Computed values

In6Sn7 in R-3m was studied in r2SCAN+rVV10, where its volume equals 28 Å³ per atom.
CaPd₂In in P6₃/mmc was studied in DFT (r2SCAN), where its net moment equals 0.0 μB per atom.
Sm₂Ru₅Ga₉ in I4/mmm was studied in DFT (r2SCAN), where its volume equals 16 Å³ per atom. In experiments on Sm2Ru5Ga9 (I4/mmm), the volume is 16.05 Å³/atom (293 K, diffraction).
Within r2SCAN+rVV10, Na₃SnSb₃ in Cm is found to have a density of 4.28 g/cm³, an energy above competing phases of 16 meV/atom, a cohesive energy of 2.54 eV/atom and a states at Fermi level of 0.09 per eV per atom.